DFT results

When Al2Sn [I4/mmm] is calculated with PET-OMAD-S (machine-learned potential) (remark: doubtful: it relaxed to a cell whose proportions differ from the given one's by over 8%), the E_form is 0.12 eV/atom. Experiment gives PdSn (Pnma) a volume of 18.74 Å³/atom (diffraction). When PdSn [Pnma] is calculated with DFT-r2SCAN, the V/N is 19.5 Å³/atom. When Fe2Pt2PdNi3 [Pmm2] (ε_[001] = -1.5%, uniaxial) is calculated with vdW-DF-cx, the net spin moment is 1.16 μ_B/atom. We ran rev-vdW-DF2 on NbMoN2 [P-6m2] (at 2.5 GPa) and found that its D(E) averaged from about 0.2 eV below to about 0.2 eV above EF is 0.396 states/eV per atom. Measurements on Si0.5Ge0.5 (diamond-type random alloy, Fd-3m) find a highest zone-centre phonon of 490 cm⁻¹ (film, 300 K, Raman scattering). When ordered Si0.5Ge0.5 [Pmma] (ε_biax = +2.4% in the (100) plane, all other strains zero) is calculated with DFT-PBEsol (remark: without LO-TO splitting), the maximum zone-center phonon frequency (no LO-TO splitting) is 458 cm^-1. We ran SevenNet-0 (machine-learned potential) on Pt2AuAg [Pmm2] and found that its K0 is 173 GPa. We ran DFT-r2SCAN on ordered Sr0.5Ca0.5TiO3 [P4mm] (ε_biax = +3.6% in the (001) plane) (remark: doubtful) and found that its directional harmonic mean hole mass ⟨1/mh*⟩⁻¹ is 1.247 m₀. We ran HSE06@PBE on GeSi2O6 [C222] (+2% uniaxial strain along [010]) and found that its calculated direct gap Eg,dir is 6.406 eV. When Hg4S2TeSe [P-4m2] is calculated with Stillinger-Weber (force field), the V/N is 27.8 Å³/atom. Measurements on Bi2O3 (P21/c) find a formation enthalpy of -573.9 kJ/mol, or -1.19 eV/atom. We ran DFT-r2SCAN on tetragonal beta-Bi2O3 and found that its E_form is -1.31 eV/atom. When a free-standing 2D crystal of ordered W0.5Mo0.5O3 (+1% in-plane biaxial strain) is calculated with DFT-PBE (remark: doubtful), the work function Φ is 8.61 eV. We ran DFT-PBEsol on Cd3Be3S5Se [Cm] and found that its directional harmonic mean hole mass ⟨1/mh*⟩⁻¹ is 0.514 m₀. When TiN (Fm-3m) is measured, the shear modulus is 192 GPa (cubic), the Young's modulus is 440 GPa, the C11 is 625 GPa (cubic) and the C12 is 165 GPa (cubic). When rock-salt TiN [Fm-3m] is calculated with MS2, the D(E) averaged from about 0.2 eV below to about 0.2 eV above EF is 0.407 states/eV per atom, the average electron speed at the Fermi level is 7.354 10⁵ m/s, the isotropic shear modulus μ (Hill approximation) is 203.7 GPa, the Young's modulus (Voigt–Reuss–Hill average) is 500.7 GPa, the C11 is 665.8 GPa and the C12 is 129.5 GPa. We ran PET-OMat-S (machine-learned potential) on S2MoO9 [Cmmm] (remark: without LO-TO splitting) and found that its maximum zone-center phonon frequency (no LO-TO splitting) is 858 cm^-1. Experiment gives unstrained SiC (trigonal) a refractive index of 2.654 (293 K). Experiment gives unstrained SiC (α) an electronic permittivity of 6.7 (from n squared). When SiC [P3m1] (ε_biax = +1.2% in the (10-10) plane) is calculated with DFT-PBEsol, the lowest Γ-point phonon frequency excluding acoustic modes (imaginary reported as negative) is 161.4 cm^-1, the one-third of the trace of the high-frequency dielectric tensor is 7.191 and the static refractive index n(0) averaged over directions is 2.682. We ran DFT-r2SCAN on ordered In0.5Al0.5Sb [P3m1] (ε_[11-20] = +0.75%, uniaxial) (remark: without LO-TO splitting) and found that its maximum zone-center phonon frequency (no LO-TO splitting) is 309 cm^-1. When Ba2SbNbO6 [P4/mmm] is calculated with SCAN (remark: doubtful: it includes the strain energy of another functional's geometry), the E_form is -2.67 eV/atom. We ran DFT-PBE on Ta2W2Mo [I4mm] and found that its lattice parameter along the a axis is 3.223 Å, its c-axis lattice parameter is 16.18 Å, its crystal density is 16.32 g/cm3, its average nearest-neighbor distance is 2.771 Å, its smallest first-neighbour distance of tantalum is 2.791 Å and its first-shell Ta bond distance (max.) is 3.234 Å. When ScInGaN3 [C2/m] is calculated with DFT-PBEsol (remark: doubtful: it includes the strain energy of another functional's geometry), the configurational energy (Imm2 ordering taken as zero) is -7.376 meV/atom. When LuRe2FeO8 [P2/c] is calculated with PBE+U, the E_form is -2.32 eV/atom. We ran DFT-r2SCAN on HfZr2N3 [P-3m1] and found that its D(E) averaged from about 0.2 eV below to about 0.2 eV above EF is 0.288 states/eV per atom. When Ta2O5 (Pmmm) at ambient pressure is measured, the volume is 12.73 Å³/atom (diffraction). We ran DFT-PBE on Ta2O5 [I4/mmm] (at 4 GPa) and found that its V/N is 18.5 Å³/atom. When Cd3Br4Cl2 [P-1] (ε_biax = -3.6% in the (100) plane, all other strains zero) is calculated with DFT (LDA), the total energy per atom referenced to zero strain is 17.98 meV/atom and the average in-plane stress (tensile positive) is -3.291 GPa. We ran PBE+D3(BJ) on Mg2PCl [R3m] and found that its V/N is 24.4 Å³/atom.